Benchmark for Li2AuGe (F-43m)

Lattice constant a: calculated: GGA-PBEsol 6.145 Å; GGA-PBE 6.254 Å; r²SCAN 6.17 Å | lab: 6.17 Å (diffraction)
Volume: calculated: BEEF-vdW 15.52 Å³/atom; PBEsol+D3(BJ) 13.94 Å³/atom; GGA-PBE 15.22 Å³/atom; DFT-LDA 13.97 Å³/atom; CHGNet 0.3.0 (machine-learned potential) 15.35 Å³/atom; optB88-vdW 15.37 Å³/atom; PET-OMAD-S (machine-learned potential) 14.47 Å³/atom; GGA-PBEsol 14.5 Å³/atom; PET-MAD-S 1.6 (machine-learned potential) 14.71 Å³/atom; r²SCAN 14.72 Å³/atom; MACE-MPA-0 (machine-learned potential) 15.29 Å³/atom; r2SCAN+rVV10 14.54 Å³/atom; r2SCAN+SOC 14.61 Å³/atom; PBE+D3(BJ) 14.32 Å³/atom | lab: 14.68 Å³/atom (diffraction)